Computed values

r2SCAN+SOC gives Ag2CuSiS4 (space group I-4) a ΔHf of -0.44 eV/atom. TM gives Al3GaP2Sb2 (space group Pm) a ΔHf of -0.22 eV/atom. RPA@r2SCAN predicts that ZrRhNiZn (space group F-43m) has a ΔHf of -0.55 eV/atom. r2SCAN meta-GGA predicts that IrPt4 (space group I4/m) has a unit-cell parameter a of 6.203 Å, a lattice constant c of 3.913 Å, a density of 21.45 g/cm3, an average nearest-neighbor distance of 2.756 Å and an Ir–neighbour distance averaged over the 12 closest atoms of 2.766 Å. SevenNet-l3i5 (machine-learned potential) gives YMoN3 (space group Cmcm) a lowest zone-centre optic mode frequency (negative when imaginary) of 83.11 cm^-1. BEEF-vdW gives LuPt3B (space group P4mm) a ΔHf of -0.85 eV/atom. HSE06+D3(BJ) predicts that CrIrS (space group Cmcm) has an electronic density of states near the Fermi level (within about 0.2 eV) of 0.340 states/eV per atom. MACE-MPA-0 (machine-learned potential) gives La3FeBi (space group R3m) (-2% biaxial strain in the (0001) plane) a lowest zone-centre optic mode frequency (negative when imaginary) of 49.55 cm^-1. GFN1-xTB (tight binding) predicts that C (space group Fd-3m) (-1.2% axial strain in the [111] direction) has a cell volume per atom of 5.5 Å³/atom. In experiments on unstrained C (Fd-3m), the volume is 5.67 Å³/atom (293 K, diffraction). r2SCAN meta-GGA predicts that Y2SiAlC (space group P4/mmm) (at the lattice parameters of Y2GaAlC) has an average nearest-neighbor distance of 2.406 Å and an average nearest-neighbor distance at the 22-coordinate Si site of 3.604 Å. PET-MAD-S 1.6 (machine-learned potential) gives CsKAgF5 (space group Pmmm) a ΔHf of -2.16 eV/atom. r2SCAN meta-GGA predicts that In6P5As (space group C222) has a cell volume per atom of 26.2 Å³/atom.